DFT results

According to DFT-HSE06, glaserite-type Cs₃Mo₂NaO₈ has a V/N of 21.1 Å^3/atom.

According to r2SCAN+rVV10, AgPb₂SbSe₄ in No. 65 has a V/N of 26.4 Å^3/atom.

At the DFT-r2SCAN level, K₂CrF₄ (potassium chromium fluoride) in No. 139 shows a V/N of 16.2 Å^3/atom.

According to DFT-PBE, AlB₂Cr₂ MAB phase has a V/N of 9.5 Å^3/atom.

According to DFT-r2SCAN, U2PS in R-3m has a V/N of 22.5 Å^3/atom.

At the DFT-PBE level, ε-tantalum nitride in No. 189 shows a V/N of 11.5 Å^3/atom. When it is measured, the volume is 11.34 Å³/atom (diffraction).

According to DFT-r2SCAN, EuNO₂Ta in No. 127 has a V/N of 12.8 Å^3/atom.

At the DFT-r2SCAN level, YZrCo4Sn2 in P4/mmm shows a V/N of 16.2 Å^3/atom.

At the DFT-PBE level, Ba(OH)2·H2O in Pmc21 shows a V/N of 11.3 Å^3/atom.

At the DFT-r2SCAN level, Na3CaNi4O8 in C2/m shows a V/N of 10.1 Å^3/atom.

According to r2SCAN+rVV10, WMoCl4F2 in Cm has a V/N of 20.1 Å^3/atom.

At the DFT-r2SCAN level, BaSr₂Bi₂ intermetallic in No. 164 shows a V/N of 44.8 Å^3/atom.

According to DFT-PBE, ramsdellite titanium dioxide in No. 62 has a V/N of 11.8 Å^3/atom. Experimentally, it has a volume of 11.43 Å³/atom (diffraction).

At the DFT-r2SCAN level, Th2Sb in I4/mcm shows a V/N of 31.1 Å^3/atom.

According to DFT-r2SCAN, ThCu₂ intermetallic in No. 191 has a V/N of 19.2 Å^3/atom. When it is measured, the volume is 19.02 Å³/atom (diffraction).

According to r2SCAN+rVV10, Eu₂GeO₄ in No. 139 has a V/N of 12.7 Å^3/atom.